DFT results

formula, space group, case, method, remark, result, experiment
tetragonal Ca₂La₂O₅, I4/mmm, -, r²SCAN, -, ρ 4.88 g cm⁻³; formation energy with respect to competing phases 203 meV/atom; cohesion energy 6.19 eV per atom, -
Sb2Te3, Pnma, -, optB88-vdW, -, average volume per atom 34.5 Å3/atom, Sb2Te3 (R-3m): volume 31.24 Å³/atom (diffraction)
Li2Fe3Pd3Al8, Pm-3m, -, GGA-PBEsol, -, ρ 5.75 g cm⁻³; electronic density of states at the Fermi level N(EF) 0.40 per eV per atom, -
monoclinic Yb₂MoN₄, P2₁/c, -, r²SCAN, the magnetic order is undecided, maximum local magnetic moment 0.85 Bohr magnetons; saturation magnetization 0.18 T; magnitude of the spin polarization at the Fermi level 98 %; energy by which FM order is favored over the best competing order -2 meV per magnetic atom, -
orthorhombic BaV₂S₅, Pmmn, -, r2SCAN+rVV10, -, ρ 3.70 g cm⁻³; formation energy with respect to competing phases 126 meV/atom; cohesion energy 4.77 eV per atom, -
CaCl2F8, C2/c, -, r²SCAN, -, formation energy from the elements -1.62 eV per atom, -
monoclinic Zr₂S₅, C2/m, -, r2SCAN+rVV10, -, ρ 3.76 g cm⁻³; formation energy with respect to competing phases 23 meV/atom; cohesion energy 5.48 eV per atom, Zr2S5 (phase not stated): density 4.1 g/cm³
rhombohedral Au₂GaSi₂, R3̄m, no spin, r²SCAN, -, theoretical band gap 0.00 eV, -
monoclinic NiIn₄C₂, P2₁/m, -, r²SCAN, -, ρ 6.82 g cm⁻³; formation energy with respect to competing phases 56 meV/atom; cohesion energy 4.24 eV per atom; electronic density of states at the Fermi level N(EF) 0.29 per eV per atom, -
rhombohedral SrMo₂O₆, R3̄, -, r²SCAN, -, average volume per atom 15.3 Å3/atom, -
tetragonal NdAlBi₂, I4/mcm, -, r2SCAN+rVV10, -, ρ 8.64 g cm⁻³; formation energy with respect to competing phases 88 meV/atom; electronic density of states at the Fermi level N(EF) 0.25 per eV per atom, -
orthorhombic Mn₃B₄, Immm, -, r²SCAN, -, bulk elastic modulus 242 GPa, -
hexagonal RbRaAs, P6₃/mmc, -, r²SCAN, -, ρ 5.74 g cm⁻³; formation energy with respect to competing phases 14 meV/atom; cohesion energy 2.56 eV per atom, -
tetragonal BaB₂C₂(001) slab, I4/mcm, -, r²SCAN, -, specific surface energy 0.94 J/m2, -
tetragonal ScAgSb₂, P4/nmm, -, r2SCAN+rVV10, -, magnetization M 0.00 μB per atom, -
Li2YbGeS4, I-42m, -, r2SCAN+rVV10, -, magnetization M 0.00 μB per atom, -
SrMg2O3, Pmmn, -, r²SCAN, -, average volume per atom 12.7 Å3/atom, -
trigonal MgMn₄Ge₃, P3̄1m, -, r²SCAN, -, theoretical band gap 0.00 eV, -
trigonal Ti₂Co₆NiSi₃, P3̄m1, "double counting: fixed, bands: pbesol, kelvin: 600", PBEsol+DMFT at 600 K with a fixed double counting, -, relative DMFT spectral weight of the magnetic ions at the poorer gap edge (taken as 0 for no gap or a gap set by a wide band) 0.00 %, -
triclinic CrRuO₅, P1, -, r2SCAN+rVV10, -, formation energy from the elements -1.46 eV per atom, -
rhombohedral Ti₅B₈C, R3̄m, -, r²SCAN, -, shear modulus 255.8 GPa; Young's modulus (Y) 577 GPa, -
orthorhombic FeAsTe, Pbca, -, r²SCAN, -, magnetization M 0.00 μB per atom, -
Sc4As3, I4/mmm, -, r2SCAN+rVV10, the magnetic order is undecided, maximum local magnetic moment 0.43 Bohr magnetons; saturation magnetization 0.07 T; magnitude of the spin polarization at the Fermi level 5 %; energy by which FM order is favored over the best competing order 0.0 meV per magnetic atom, -
Mg2Fe2Se5, P-3m1, -, "r2SCAN+rVV10, by a search for non-collinear orders", -, net magnetic moment (non-collinear calculation) 0.00 μB per formula unit, -
Mg12Cd2Zn4Ni3O21, P-3m1, -, r2SCAN+U, -, average volume per atom 9.7 Å3/atom, -
BiGaO3, Pc, -, r2SCAN+rVV10, -, average volume per atom 12.8 Å3/atom, -
hexagonal MoSi₂As₄, P6₃/mmc, -, HSE, -, theoretical band gap 0.94 eV, -
triclinic Y₂IrO₅, P1̄, -, r²SCAN, -, average volume per atom 13.2 Å3/atom, -
cubic FrRbKAs, F4̄3m, -, r²SCAN, -, magnetization M 0.00 μB per atom, -
tetragonal Al₂HfS₅, I4̄m2, -, "PET-MAD, harmonic, on a structure that the potential relaxed and DFT didn't", -, "lowest zone-center optical phonon frequency (MLIP, imaginary shown as negative) 36 cm-1; highest zone-centre mode wavenumber from an ML force field neglecting LO/TO splitting 492 cm-1; lowest vibrational wavenumber among modes that double the unit cell (machine-learned force field, negative when imaginary) 21 cm-1; imaginary soft-mode frequency from an ML potential (most negative value, 0 if none) 0 cm-1; maximum phonon frequency (machine-learning potential) 492 cm-1; average phonon frequency from a machine-learning interatomic potential 251 cm-1", -
BiSbS3, R3m, (0001) surface, r2SCAN+rVV10, -, specific surface energy 0.15 J/m2, -
tetragonal KAu₂As, I4̄2d, -, HSE, -, theoretical band gap 0.91 eV, -